crystal	space group	system	theory	remark	result	observed
(0 0 1)-oriented B1 sodium bromide surface	-	film thickness 11.8 Å	r2SCAN	-	VBM depth below vacuum 6.70 eV	-
HfSn₃S₈	No. 1	neutral S-site vacancy (site 1 of 8), 48 atoms per supercell	PBE+D3(BJ)	-	average nearest-neighbor outward relaxation at the defect site 0.237 Å; largest host-atom relaxation distance 0.273 Å	-
Sn₄Si₃GeO₁₆	No. 25	-	PBE	-	heat of formation -1.89 eV per atom	-
Al₃In₂GaP₃As₃	No. 8	-	PBEsol	-	electron band mass 0.10 m_0	-
In₂GaAlP₄	No. 6	-	PBEsol	-	harmonic mean of the directional hole effective masses 0.208 m_0; highest phonon frequency at q = 0 for the cell used in the calculation 417.0 cm⁻¹; ΔE_mix vs. Amm2 In₃AlP₄ and Amm2 Ga₃AlP₄ 20.48 meV atom⁻¹	-
(0001)-oriented MnCo₂ surface	No. 164	film thickness 11.9 Å	MS2	doubtful	work function Φ 4.75 eV	-
AuCu I	-	Ni atom occupying a Cu lattice site, on 1 of 16 sublattice sites	PBE	-	unit-cell edge length a 2.881 Å; cell length c 3.648 Å; average distance from the dopant site to its 12 nearest neighbors 2.770 Å; relative change in volume per atom -0.274 %	-
TaWMo	Amm2	-	PBEsol	-	heat of formation -0.12 eV per atom	-
(0 0 1)-oriented ZrNb surface	No. 11	film thickness 5.7 Å	PBEsol	-	work function Φ 3.38 eV	-
molybdenum(VI) oxide-II	-	2D sheet, 2 monolayers	HSE06@PBE	-	VBM depth below vacuum 9.58 eV	MoO3 (Pnma): ionisation energy 9.5 eV
Pd	Fm-3m	(111) surface, 17.9 Å film	PBE	-	work function Φ 5.19 eV	work function 5.67 eV ((111) face, from a review of measurements)
TiWRuCu	P4mm	(110) surface, 6.6 Å film	r2SCAN	-	DOS near E_F (about ±0.2 eV) 0.944 states/eV per atom	-
MgZnTe2	R3m	(11-20) surface, 6.6 Å film	PBEsol+D3	doubtful: it includes the strain energy of another functional's geometry	surface energy per unit area 0.54 J/m²	-
(112̄0)-oriented MgZnSSe surface	No. 156	film thickness 4.0 Å	PBE	-	VBM depth below vacuum 6.37 eV	-
(0001)-oriented α-quartz germania surface	No. 154	film thickness 9.5 Å	PBE0@PBE	-	theoretical minimum direct band gap 5.370 eV	bulk GeO2 (hexagonal, quartz type, P3121): band gap 6.6 eV
Fe3Co2Pt	P4/mmm	-	PBE	-	heat of formation -0.09 eV per atom	-